First-principles data

- Co5PtCu (space group I4mm): r²SCAN volume 12 Å³/atom
- rhombohedral ordered AlP0.5As0.5 (space group R-3m): SOGGA heat of formation -0.1 eV/atom
- monoclinic Pb3CaGe2O8 (space group C2), -0.5% [010] uniaxial strain: r²SCAN+SOC CBM effective mass 1.27 m0
- orthorhombic ordered CdS0.75Te0.25 (space group Cmmm): PET-MAD-S 1.6 (machine-learned potential) lowest zone-centre optic mode frequency (negative when imaginary) 21.08 cm⁻¹
- orthorhombic CO2 (carbon dioxide) (space group Pbcn), at a pressure of 1 GPa: LDA CBM effective mass 0.74 m0
- trigonal Al2LuYO6 (space group P-3m1), +1% [1-100] uniaxial strain: revTPSS harmonic mean of the directional hole effective masses 1.180 m0, elastic strain energy -0.336 meV/atom, axial stress under uniaxial loading (tensile positive) 1.774 GPa
- rhombohedral Ag3Sr (space group R-3m): LDA DOS within ~0.2 eV of E_F 0.345 states/eV per atom, average Fermi velocity 8.696 10⁵ m/s
- EuHCl (space group P4/nmm), +1% uniaxial strain along [110], other dimensions held: GGA-PBEsol total magnetic moment per atom 2.3 μ_B/atom
- hexagonal AuLaSi (space group P63mc): SevenNet-l3i5 (machine-learned potential) (remark: doubtful) elastic stiffness constant C44 29.01 GPa, VRH Poisson's ratio 0.337, aggregate compressional wave velocity V_P 3.800 km s⁻¹, speed of sound (shear waves, polycrystal) 1.884 km s⁻¹, θ_D^el 219.3 K
- trigonal MoTa3N2 (space group P3m1): rMS-RPBEl DOS within ~0.2 eV of E_F 0.502 states/eV per atom
- orthorhombic Hg3BeSeTe3 (space group Amm2): r²SCAN bulk modulus B 46 GPa
- trigonal B4P3As (space group P3m1), [11-20], [1-100] shear strain component = +2.4%: GGA-PBEsol static ε_r 10
- tetragonal RaO10 (space group P4/mmm): r²SCAN-L reflectivity R(λ = 589 nm) 28.72 %, refractive index at 589 nm 2.950, k (589 nm) 0.975, refractive index at 193 nm 0.931, k (193 nm) 0.273
- trigonal CrWSi3C5 (space group P3m1), at the lattice parameters of WTiSi3C5: GAM total magnetic moment per atom 0.2 μ_B/atom
- tetragonal ordered Ga0.5Al0.5S (space group I4/mcm): HSE06 calculated energy band gap 0.7 eV
- monoclinic Zn2Sr2As3 (space group C2/m): AM05 (remark: doubtful: the gap is so narrow that the bands may be crossed or inverted) calculated direct gap E_g,dir 0.138 eV
- orthorhombic C6H18AlCl3N2 (space group Pnma), +1% [100] uniaxial strain: HSE06+D3 CBM effective mass 1.14 m0
- Al2InGaSe2S2 (space group Cm), Cm order with 0% unlike pairs: rev-vdW-DF2 (remark: doubtful: it relaxed to a cell whose proportions differ from the given one's by over 8%) volume 24 Å³/atom
- rock-salt GaN (space group Fm-3m), +1.5% biaxial strain in the (110) plane: GGA-PBEsol volume 10 Å³/atom; vs expt.: unstrained GaN (P63mc): volume 11.52 Å³/atom (diffraction)
- orthorhombic Ni3CuIr4 (space group Amm2): TM DOS within ~0.4 eV of E_F 1.296 states/eV per atom
- orthorhombic Ga2MnSbO8 (space group Cmmm), at a pressure of 5 GPa: r²SCAN maximum distance from O to its first-shell neighbors 1.995 angstrom, relative change in volume ΔV/V_0 -2.243 %
- orthorhombic NiCoB (space group Aem2), -0.75% isotropic strain within the (100) plane: GGA-PBEsol DOS within ~0.4 eV of E_F 0.980 states/eV per atom, spin polarization around the Fermi energy -25.65 %, largest single-site spin moment (m_max) 0.590 μB, elastic strain energy 1.410 meV/atom, average in-plane stress (tensile positive) -3.761 GPa
- orthorhombic SnTi2PbO6 (space group Amm2): GGA-PBEsol volume 13 Å³/atom
- Ti6MnSb2 (space group P-62m): PET-OMat-S (machine-learned potential) (remark: without LO-TO splitting) maximum zone-center phonon frequency (no LO-TO splitting) 276 cm⁻¹
- monoclinic ordered In0.25Al0.75P0.5Sb0.25As0.25 (space group Cm), +2% isotropic strain within the (100) plane: optPBE-vdW CBM effective mass 0.13 m0
- monoclinic Al5Ni2Ru3 (space group P2/m), +1.5% biaxial (001) strain at constant perpendicular cell length: r²SCAN DOS within ~0.2 eV of E_F 0.226 states/eV per atom, elastic strain energy 7.784 meV/atom, average in-plane stress (tensile positive) 6.580 GPa
- Ba2FeCoO6 (space group Fm-3m): GGA-PBEsol volume 12 Å³/atom
- tetragonal Zn2Pt2La (space group I4/mmm): N12 volume 19 Å³/atom
- orthorhombic Bi2SrS4 (space group Cmcm): r²SCAN+D3(BJ) total energy with respect to the R3m structure -241.5 meV/atom
- tetragonal Au4CoRu4 (space group I4/mmm), -3.6% biaxial (100) strain at constant perpendicular cell length: optB88-vdW total magnetic moment per atom 0.3 μ_B/atom
- orthorhombic SnInAl2Cu2Sc2 (space group Cmmm), +0.75% isotropic strain within the (100) plane: GGA-PBEsol volume 18 Å³/atom
- rhombohedral Zn2Cd5Se2Te5 (space group R3m): LDA (remark: doubtful: it includes the strain energy of another functional's geometry) heat of formation -0.3 eV/atom